First-principles data

With r²SCAN, we obtain for Y6Cu6Te2Se (space group P-62m) a density of 6.107 g/cm³, a mean NN distance of 2.750 angstrom, an a of 7.109 angstrom, a length of lattice vector c of 7.758 angstrom, a mean Te–neighbor distance (6 nearest neighbors) of 3.150 angstrom and a mean Se–neighbor distance (6 nearest neighbors) of 3.070 angstrom.
With GGA-PBEsol, we obtain for a neutral Ta-on-W antisite in ordered TaW0.5Mo0.5C2 (space group P3m1) (32 atoms per supercell, pure elements as reference) an E_f of 0.07 eV.
With BEEF-vdW, we obtain for a Hg dopant on an Al site (next to 8 Al and 4 Nb) in ordered TiTa0.5Nb0.5Al6 (space group P4/mmm) (4.17% Hg doping) a DOS near E_F (about ±0.4 eV) of 0.360 states/eV per atom.
Calculations on 1T-PtS2 with HSE06+D3 yield a theoretical E_gap of 1.33 eV. Experimentally, it has a band gap of 0.95 eV (layer-type structure).
Calculations on Sb substituting for Ge (next to 2 Ni and 1 Pt) in Zr2PtNiGe4 (space group Pm) (1 in 16) with GGA-PBEsol yield a substitutional energy of 0.36 eV.
Calculations on NiCu3Al2 (space group P3m1) with r2SCAN-L (remark: doubtful: a missing or small moment may come from starting with too little spin, or none) yield a DOS near E_F (about ±0.4 eV) of 0.526 states/eV per atom.
Calculations on Be3CuSe2Te2 (space group C2) with GGA-PBEsol yield a volume per atom of 20.0 Å^3/atom.
Calculations on a F dopant on an O site (site 1 of 4) in K2PbO2 (space group P-1) (1/16 substitution) with HSE yield an a of 7.396 angstrom, a b-axis length of 7.571 angstrom, a length of lattice vector c of 9.987 angstrom and a lattice volume change on a per-atom basis of 0.791 %.
With HSE, we obtain for a Ba dopant on a Ti site in tetragonal SrTiO3 (1/8 substitution) a theoretical maximum gap around the Fermi energy of 1.890 eV, a theoretical energy gap between occupied and unoccupied states of 0.508 eV, a M_tot per cell of 2 Bohr magnetons and a maximum local spin moment of 0.345 Bohr magnetons. In the lab, undoped SrTiO3 (perovskite, I4/mcm) shows a band gap of 3.26 eV (single crystal, 3 K, optical absorption).
Calculations on a neutral Ga vacancy (next to 2 Ga and 8 Ti) in Ti5Ga3 (space group C2/c) (32-atom cell) with r²SCAN yield a DOS near E_F (about ±0.4 eV) of 0.695 states/eV per atom, a spin polarization near the Fermi level of 0.31 %, a M_tot per cell of 16.78 Bohr magnetons and a maximum local spin moment of 1.019 Bohr magnetons.
With r²SCAN, we obtain for ordered Hf0.5Ti0.5As0.5P0.5 (space group P-6m2) a DOS near E_F (about ±0.4 eV) of 0.337 states/eV per atom.
Calculations on a Hf dopant on a Ta site in Ta2Si (space group I4/mcm) (1/16 substitution) with PET-OMAD-S (machine-learned potential) yield a substitutional energy of -0.23 eV.
Calculations on a (100)-oriented Hf5C4N surface (space group I4/m) (10.9 Å slab) with PET-OMat-S (machine-learned potential) yield a surface energy γ of 2.18 J m⁻².
Calculations on ZrPt6Zn5 (space group Cmmm) with vdW-DF2 (remark: doubtful: it includes the strain energy of another functional's geometry) yield a formation energy per atom of -0.49 eV/atom.
Calculations on Nb3VCu8 (space group C2/m) with GGA-PBEsol (remark: doubtful: it relaxed to a cell whose proportions differ from the given one's by over 8%) yield a formation energy per atom of 0.11 eV/atom.
With MACE-MPA-0 (machine-learned potential), we obtain for Ir2CuAl4 (space group R-3m) a C44 of 39.47 GPa, a Poisson's ratio (Hill) of 0.347, an isotropic aggregate V_P of 5.180 km/s, a transverse sound velocity v_t of the polycrystalline aggregate of 2.505 km/s and an elastic Debye temperature θ_D of 340.8 K.
Calculations on a Bi dopant on a Se site in Ba2Ag2SeTeF2 (space group P4mm) (1/4 substitution) with r²SCAN yield an a of 4.472 angstrom, a length of lattice vector c of 9.693 angstrom, a mean dopant–neighbour distance over the 4 closest atoms of 2.853 angstrom and a lattice volume change on a per-atom basis of 1.884 %.
Calculations on a (11-20)-oriented CuZnTe2 surface (space group P3m1) (6.2 Å slab) with PBEsol+D3(BJ) (remark: doubtful: it includes the strain energy of another functional's geometry) yield a surface energy γ of 0.70 J m⁻².
With HSE, we obtain for an Ir dopant on a Co site (next to 8 Fe and 4 Pt) in Fe6Co3Pt4Ni3 (space group Cmmm) (1/6 substitution) a substitutional energy of -0.02 eV.
Calculations on ZnIr2Sn2 (space group P-3m1) with DFT-LDA yield a theoretical E_gap of 0.00 eV.
Calculations on an Ir dopant on a Ta site in Ta2GaC MAX phase (space group P6_3/mmc) (1/16 substitution) with GGA-PBEsol yield a substitutional energy of 2.30 eV.
Calculations on a Ta dopant on a Sn site in Cr3Si-type Mo3Sn (1/8 substitution) with optB88-vdW yield a DOS near E_F (about ±0.4 eV) of 0.623 states/eV per atom.
Calculations on a neutral Te-on-Bi antisite in In4BiTe3 (space group I4/mmm) (32 atoms per supercell, pure elements as reference) with PET-OMat-S (machine-learned potential) yield an E_f of -0.71 eV.
Calculations on a Pd dopant on an Au site in AuCu2Zn (space group I4/mmm) (1/8 substitution) with r²SCAN yield a DOS near E_F (about ±0.4 eV) of 0.281 states/eV per atom.